When CaMgPd2Ga2 (P-3m1) is calculated with r2SCAN, the formation enthalpy is -0.70 eV/atom.
We ran r2SCAN on TiMgN2 (R-3m, No. 166) and found that its lowest zone-center optical phonon frequency (negative if imaginary) is -48.63 cm⁻¹.
When GaRhRuSc (F-43m, No. 216) is calculated with r2SCAN (remark: without LO-TO splitting), the top zone-centre optical mode is 246 cm⁻¹.
When LiO8 (C2, No. 5) (biaxially strained by -2.4% in the (001) plane) is calculated with PBEsol, the atomic volume is 9.8 Å3/atom.
We ran HSE06 on Au2Ca2PSb (P3m1, No. 156) (P = 1 GPa) and found that its density of electronic states g(E) within roughly 0.2 eV on either side of the Fermi level is 0.052 states/eV per atom.
When Sn2MoHfS8 (C2/m, No. 12) is calculated with HSE06, the formation enthalpy is -0.69 eV/atom.
We ran PBEsol+SOC on InAl3PSb3 (R3m) (remark: doubtful: it includes the strain energy of another functional's geometry) and found that its formation enthalpy is -0.14 eV/atom.
We ran HSE06 on Sc3GeTe2 (P-3m1) and found that its calculated bandgap is 0.00 eV.
When Pt2Mo-type Ni2Mo is calculated with PET-MAD-S 1.6 (machine-learned potential) (remark: without LO-TO splitting), the top zone-centre optical mode is 266 cm⁻¹.
When SrZrO3 (R-3c) is calculated with HSE06, the atomic volume is 13.9 Å3/atom. Experimentally, SrZrO3 (Pnma) has a volume of 13.79 Å³/atom (diffraction).
We ran HSE06 on alpha-trisilicon tetranitride (P31c, No. 159) (sheared by +6.75% between the [0001] and [11-20] axes) and found that its calculated minimum vertical band gap is 5.974 eV. In the lab, unstrained Si3N4 (P31c) shows an optical gap of 5.6 eV (powder, diffuse reflectance edge).
When monoclinic lanthanum orthoniobate (biaxially strained by +2% in the (010) plane) is calculated with PBEsol, the lowest zone-center optical phonon frequency (negative if imaginary) is 108.0 cm⁻¹, the ⟨ε_∞⟩ is 4.887 and the long-wavelength index of refraction (isotropic average) is 2.211. When unstrained LaNbO4 (C2/c) is measured, the refractive index is 2.2 (at 589 nm, greatest principal value).
We ran HSEsol on LuCuSi (P63mc) (+3% biaxial strain in the (0001) plane) and found that its atomic volume is 17.5 Å3/atom. Experiment gives unstrained LuCuSi (P63/mmc) a volume of 17.33 Å³/atom (diffraction).
When GaOs (Pm-3m, No. 221) (at the lattice parameters of FeGa) is calculated with PBEsol, the density of electronic states g(E) within roughly 0.2 eV on either side of the Fermi level is 0.561 states/eV per atom and the average v_F is 7.631 10⁵ m/s.
We ran r2SCAN on IrCo2 (P-6m2, No. 187) (remark: not the ground state; doubtful) and found that its bulk modulus K is 264 GPa.
When VMg3O4 (Cmmm, No. 65) is calculated with PBEsol+U (remark: not the ground state), the calculated bandgap is 1.04 eV.
When Cs2TeBr4I2 (I4/mmm) is calculated with HSE06, the atomic volume is 42.4 Å3/atom.
We ran PBEsol on Cd2MgS3 (P-3m1, No. 164) (-1.5% (0001) biaxial strain, out-of-plane dimension fixed) and found that its ΔE vs. the undeformed cell is 5.821 meV/atom and its average in-plane normal stress (+ tensile, − compressive) is -3.065 GPa.
When Cd2HgZnS4 (Cm) is calculated with WC, the atomic volume is 23.8 Å3/atom.
When SiC (P42/mnm) (-1.6% biaxial strain in the (001) plane) is calculated with GFN1-xTB (tight binding), the calculated minimum vertical band gap is 3.469 eV. Experimentally, unstrained SiC (cubic, F-43m) has a smallest direct gap of 6.0 eV (300 K).
We ran PBEsol on Pb2Cd2S3Te (R3m) and found that its formation enthalpy is -0.40 eV/atom.
We ran MS2 on Ga2BP3 (P3m1) (-2.25% biaxial strain in the (0001) plane, other dimensions held) and found that its ΔE vs. the undeformed cell is 14.39 meV/atom and its average in-plane normal stress (+ tensile, − compressive) is -6.020 GPa.
When Hf2ZrIn3 (Cmmm) is calculated with LDA, the density of electronic states g(E) within roughly 0.2 eV on either side of the Fermi level is 0.676 states/eV per atom.
We ran PBEsol+SOC on Y2BiO2 (I4/mmm) and found that its calculated bandgap is 0.00 eV. Measurements on Y2BiO2 (I4/mmm) find a band gap of 0 eV (a metal, no gap).
When rock-salt SrSe (Fm-3m) (-1.2% biaxial strain in the (001) plane) is calculated with HSE06, the calculated minimum vertical band gap is 3.692 eV. In the lab, unstrained SrSe (NaCl type, Fm-3m) shows a smallest direct gap of 4.47 eV (single crystal, 2 K, direct gap at X point).
When Ru3RhSn8 (P422) is calculated with HSE06, the atomic volume is 19.3 Å3/atom.
We ran r2SCAN+rVV10 on Ga3InPSb3 (P3m1, No. 156) (-1% [1-100] uniaxial strain) and found that its density of electronic states g(E) within roughly 0.2 eV on either side of the Fermi level is 0.065 states/eV per atom, its ΔE vs. the undeformed cell is 0.695 meV/atom and its σ (uniaxial, tension positive) is -0.795 GPa.
When W3VSe4Te4 (Pmm2) is calculated with r2SCAN+rVV10, the lowest zone-center optical phonon frequency (negative if imaginary) is 20.88 cm⁻¹.
When α-gallium mononitride (biaxially strained by +2% in the (11-20) plane) is calculated with BEEF-vdW, the atomic volume is 12.2 Å3/atom. Experiment gives unstrained GaN (P63mc) a volume of 11.52 Å³/atom (diffraction).
We ran HSE06 on VHf3N4 (Pmmm, No. 47) (at the lattice parameters of Hf3TiN4) and found that its total magnetic moment per atom is 0.26 Bohr magnetons per atom.
When ordered Mg0.6Zn0.2Cd0.2 (Imm2, No. 44) (P = 1 GPa) is calculated with rMS-RPBEl, the atomic volume is 20.9 Å3/atom.
We ran r2SCAN+D3(BJ)-ATM on Zn3BeS4 (P-43m, No. 215) and found that its lowest zone-center optical phonon frequency (negative if imaginary) is 96.68 cm⁻¹, its ⟨ε_∞⟩ is 5.330, its long-wavelength index of refraction (isotropic average) is 2.309 and its signed birefringence (n_ε − n_ω) is 0.000.